{"formula": "Ni2ScSi", "sg": "P63/mmc, No. 194", "xc": "r2SCAN+rVV10", "average DOS within approximately ±0.4 eV of the Fermi level [states/eV per atom]": 0.478}
{"formula": "Cd5S5TeZn", "sg": "Cm, No. 8", "xc": "DD-r2SCANH", "calculated largest spacing between adjacent energy levels near the Fermi level [eV]": 1.937, "calculated gap between the highest occupied and lowest unoccupied levels [eV]": 1.937}
{"formula": "Ni4Sn6Y (001) surface", "sg": "I-42m, No. 121", "case": "thickness t = 9.3 Å", "xc": "HSE12s", "calculated band gap [eV]": 0.00}
{"formula": "SrMg6Sn2", "sg": "P4/mmm", "case": "Sb substituting for Sn, 1 in 8", "xc": "r²SCAN", "unit-cell parameter a [angstrom]": 4.627, "lattice constant c [angstrom]": 10.84, "average bond length at the dopant site (5 nearest neighbors) [angstrom]": 2.960, "lattice volume change on a per-atom basis [%]": 0.113}
{"formula": "stannite CdCu2SiTe4", "case": "Sc_Cd defect, 1-in-4 replacement", "xc": "r²SCAN", "unit-cell parameter a [angstrom]": 6.177, "lattice constant c [angstrom]": 11.80, "average bond length at the dopant site (4 nearest neighbors) [angstrom]": 2.827, "lattice volume change on a per-atom basis [%]": 0.511}
{"formula": "AuIn5La", "sg": "P4/mmm, No. 123", "case": "In_La^{×} defect, 28-atom supercell, referenced to the pure elements", "xc": "GGA-PBEsol", "defect formation energy [eV]": 2.60}
{"formula": "F5Pd", "sg": "C2/c, No. 15", "xc": "rVV10", "average DOS within approximately ±0.4 eV of the Fermi level [states/eV per atom]": 0.911}
{"formula": "NiAl2O4", "sg": "Imma", "case": "neutral Al-on-Ni antisite, 28-atom cell, from the pure elements", "xc": "GGA-PBEsol", "defect formation energy [eV]": -4.26}
{"formula": "Al4InY5", "sg": "P4/mmm, No. 123", "xc": "SOGGA", "remark": "doubtful: it includes the strain energy of another functional's geometry", "heat of formation [eV atom⁻¹]": -0.45}
{"formula": "Ga2YZn4", "sg": "Cmmm, No. 65", "xc": "PET-MAD-S 1.6 (machine-learned potential)", "remark": "without LO-TO splitting", "ω_max(Γ) [cm-1]": 245}
{"formula": "Ge2Sn (110) surface", "sg": "Imma, No. 74", "case": "H-terminated 11.9 Å slab", "xc": "GGA-PBEsol", "CBM depth below vacuum [eV]": 3.84}
{"formula": "NaMgSO4F", "sg": "C2/c", "case": "neutral F vacancy, 32-atom cell, from the pure elements", "xc": "DFT-LDA", "defect formation energy [eV]": 7.43}
{"formula": "Ag3Au3Ga8Sr2", "sg": "Immm, No. 71", "xc": "r²SCAN", "remark": "doubtful: it includes the strain energy of another functional's geometry", "heat of formation [eV atom⁻¹]": -0.33}
{"formula": "AuCaGa6", "sg": "P4/mmm, No. 123", "case": "Cu_Au defect, 1-in-4 replacement", "xc": "HSE", "average DOS within approximately ±0.4 eV of the Fermi level [states/eV per atom]": 0.244}
{"formula": "GeHfTi (001) surface", "sg": "I4/mmm, No. 139", "case": "thickness t = 7.4 Å", "xc": "r2SCAN+SOC", "WF [eV]": 3.26}
{"formula": "AlCoNb", "sg": "I4mm, No. 107", "case": "W_Nb defect, 1-in-9 replacement", "xc": "PBEsol+DMFT", "maximum dynamically screened moment of a d shell in the paramagnetic state [μB]": 0.332, "largest equal-time local magnetic moment of any d shell [μB]": 1.742}
{"formula": "vanadium(IV) telluride", "sg": "P-3m1, No. 164", "case": "Mn_V defect, 1-in-9 replacement", "xc": "HSE", "remark": "doubtful: it includes the strain energy of another functional's geometry", "substitution energy [eV]": 0.59}
{"formula": "Ta2Nb4C3", "sg": "Cm", "case": "neutral Ta vacancy (site 2 of 2), 27-atom cell", "xc": "HSE", "average DOS within approximately ±0.4 eV of the Fermi level [states/eV per atom]": 0.340}
{"formula": "BaSr3Zn2", "sg": "P4mm, No. 99", "xc": "vdW-DF", "average DOS within approximately ±0.2 eV of the Fermi level [states/eV per atom]": 0.721}
{"formula": "Cs2MgBr3Cl", "sg": "Immm", "xc": "HSE06+BSE", "589 nm refractive index with excitonic contributions included": 1.885}
{"formula": "CaRh2Si2", "sg": "I4/mmm, No. 139", "xc": "r²SCAN", "unit-cell parameter a [angstrom]": 4.074, "lattice constant c [angstrom]": 10.00, "calculated density [g/cm^3]": 6.040, "avg. NN distance r_NN [angstrom]": 2.532, "shortest interatomic distance [angstrom]": 2.377, "measured": "a = 4.069, c = 9.984 Å (293 K, powder XRD)"}
{"formula": "CaGe2Pd4", "sg": "P42/mnm, No. 136", "case": "Ag_Pd defect, 1-in-16 replacement", "xc": "HSE", "substitution energy [eV]": 1.14}
{"formula": "IrLa2O6Zn (010) surface", "sg": "P21/c, No. 14", "case": "thickness t = 8.6 Å", "xc": "r²SCAN", "CBM depth below vacuum [eV]": 4.40}
{"formula": "YZr11", "sg": "P6/mmm, No. 191", "case": "V_Zr^{×} defect (next to 12 Zr), supercell size: 36 atoms", "xc": "OFR2", "average DOS within approximately ±0.4 eV of the Fermi level [states/eV per atom]": 1.276}